Q: What does HSE06@PBE give for the (110) surface plane of gallium monophosphide (5.8 Å film)?
A: The VBM depth below vacuum is 5.81 eV.
Measurements on it find an ionisation energy of 5.95 eV ((110) face).

Q: What does DFT-PBE give for the (110) surface plane of 3C-carborundum (18.6 Å film, hydrogen-capped)?
A: The VBM depth below vacuum is 5.07 eV.

Q: What does DFT-PBEsol give for the (112̄0) surface plane of InGa₂As₃ (P3m1) (8.2 Å film)?
A: The VBM depth below vacuum is 4.98 eV.

Task: estimate the DFT-PBE result for the (010) surface plane of InGaAs₂ (Cm) (10.5 Å film).
Answer: VBM depth below vacuum 4.89 eV

Q: What does DFT-PBEsol give for the (101̄0) surface plane of InGaS₃ (R32) (5.5 Å film)?
A: The VBM depth below vacuum is 6.37 eV.

Task: estimate the DFT (LDA) result for a sheet of Bi3SbTe6 (Cm) (2 layers).
Answer: VBM depth below vacuum 4.95 eV

Q: What does hybrid DFT (HSE06) give for the (110) surface plane of Ga₂SbBi (I4̄2d) (6.7 Å film)?
A: The VBM depth below vacuum is 4.61 eV.

Q: What does DFT-PBEsol give for the (11-20) surface of ScZnAlO4 (R3m) (4.8 Å film)?
A: The VBM depth below vacuum is 5.78 eV.

Task: estimate the PW91 result for the (112̄0) surface plane of PbSnSTe (R3m) (4.3 Å film).
Answer: VBM depth below vacuum 4.68 eV

Q: What does DFT (LDA) give for the (112̄0) surface plane of ferroelectric lithium metaniobate (10.1 Å film)?
A: The VBM depth below vacuum is 7.29 eV.

Task: estimate the DFT-PBE result for a nanosheet of Sb₂SeTe₂ (under +1.2% of biaxial strain in its plane).
Answer: VBM depth below vacuum 5.12 eV

Task: estimate the optB86b-vdW result for the (0001) surface plane of Rb₃Bi (P6₃/mmc) (11.6 Å film).
Answer: VBM depth below vacuum 2.38 eV

Q: What does DFT-PBE give for a slab model of the (112̄0) surface of potassium yttrium tetrafluoride (about 8 Å thick (on the ordered crystal's own axes), with Rb for the outermost K)?
A: The VBM depth below vacuum is 7.53 eV.

Q: What does DFT-PBE give for the (112̄0) surface plane of In₃P₂As (P3m1) (8.4 Å film)?
A: The VBM depth below vacuum is 5.16 eV.

Task: estimate the hybrid DFT (HSE06) result for a nanosheet of lanthanum oxide iodide (P4/nmm) (2 layers).
Answer: VBM depth below vacuum 7.15 eV

Task: estimate the DFT-PBE result for the (010) surface of Ga2AlNAs2 (Imm2) (3.8 Å film).
Answer: VBM depth below vacuum 4.50 eV